According to PBEsol, ordered Al₀.₂₅In₀.₇₅P [P4̄3m, #215] (with the lattice vectors of AlIn₃As₄) has a mean electron effective mass of 0.03 m_e. According to PBE+SOC, a freestanding sheet of WTe₂ (+0.75% in-plane biaxial strain) has a mean electron effective mass of 0.36 m_e. According to PBE, Y2O3 [Pbcn] (remark: doubtful) has a hole mass (harmonic mean over directions) of 1.753 m_e. According to PBEsol+D3(BJ), a sheet of InGaSSe (-1% uniaxial strain along a shortest lattice vector) (remark: doubtful) has an ionization energy of 5.61 eV. According to PBEsol, YGaAl₂N₄ [P4̄2m, #111] has a computed smallest direct gap of 2.515 eV. At the LDA level, FeRhPtAl [Pmmm, #47] shows a density of states within about 0.2 eV of the Fermi level of 1.030 states/eV per atom, a mean Fermi velocity of 2.504 10⁵ m/s, a spin polarisation near the Fermi level of -66.30 % and a largest spin moment on one atom of 2.895 μB. At the r2SCAN level, Ca₆MgTl [R3̄m, #166] shows a volume of 34.5 Å³/atom. Experiment gives ZnTe (P63mc) a band gap of 2.3 eV (nanostructure, micro-photoluminescence of single nanowires at room temperature). According to rev-vdW-DF2, wurtzite ZnTe has a computed band gap of 1.22 eV. At the PBE level, CoBC₁₂P [Ima2, #46] shows a volume of 7.5 Å³/atom. At the LDA level, TaS₂ [R3̄m, #166] shows a resistivity times mean free path, ρλ (in the basal plane) of 9.434 10⁻¹⁶ Ω m² and a resistivity times mean free path, ρλ (along c) of 83.91 10⁻¹⁶ Ω m². At the PBE level, Na2Pt [P63/mmc] (+1.5% biaxial strain in the (10-10) plane, other dimensions held) shows a computed band gap of 0.00 eV. Measurements on unstrained CuI (F-43m) find a band gap of 3.12 eV. According to PBE0, gamma-CuI (biaxial ε_∥ = -1.5%, (111) plane) has a computed smallest direct gap of 2.920 eV. According to optB86b-vdW, TiMo₄Cr₃N₈ [P3m1, #156] (at 6 GPa) has a density of states within about 0.4 eV of the Fermi level of 0.555 states/eV per atom. At the AM05 level, PbZnF4 [Cmc21] shows a mean electron effective mass of 0.87 m_e. According to SevenNet-0+D3(BJ) (machine-learned potential), HfZrTi2O8 [C222] has a volume of 13.0 Å³/atom. According to PBEsol, Heusler LuCu₂In (+2.25% [110]/[001] shear strain) has a mean distance to the nearest neighbour of 2.755 Å, a shortest distance from In to its first shell of neighbours of 2.749 Å and a longest distance from In to its first shell of neighbours of 2.835 Å. At the PBE+U level, YNiFeO4 [P-1] shows a lattice constant a of 3.487 Å, a lattice constant b of 6.122 Å and a lattice constant c of 8.572 Å. According to HSE06, TiGe [F4̄3m, #216] has a computed band gap of 0.65 eV. According to PBEsol, YNi₂B₂C [I4/mmm, #139] (at 15 GPa) has a volume of 9.9 Å³/atom. At the rSCAN level, MoTiN₂ [P6̄m2, #187] shows a density of states within about 0.2 eV of the Fermi level of 0.580 states/eV per atom and a mean Fermi velocity of 2.521 10⁵ m/s. At the vdW-DF-C09 level, YHf₂Zr [P6̄m2, #187] (at 1 GPa) shows a volume of 23.3 Å³/atom. At the r2SCAN level, ordered Mg₀.₅Hg₀.₅S [R3m, #160] (biaxial ε_∥ = -3%, (0001) plane) shows a lowest optical phonon at the zone centre (negative if imaginary) of 42.39 cm⁻¹. At the optB88-vdW level, AuCu3-type YSn₃ [Pm3̄m, #221] (-3.6% axial strain in the [111] direction) shows a mean Fermi velocity of 6.527 10⁵ m/s, an energy relative to the unstrained cell of 5.532 meV/atom and a uniaxial stress, positive in tension of -1.943 GPa. At the PBE level, ordered Ba₀.₅Ca₀.₅TiO₃ [P4mm, #99] (biaxial ε_∥ = -3%, (001) plane) shows a computed smallest direct gap of 2.442 eV.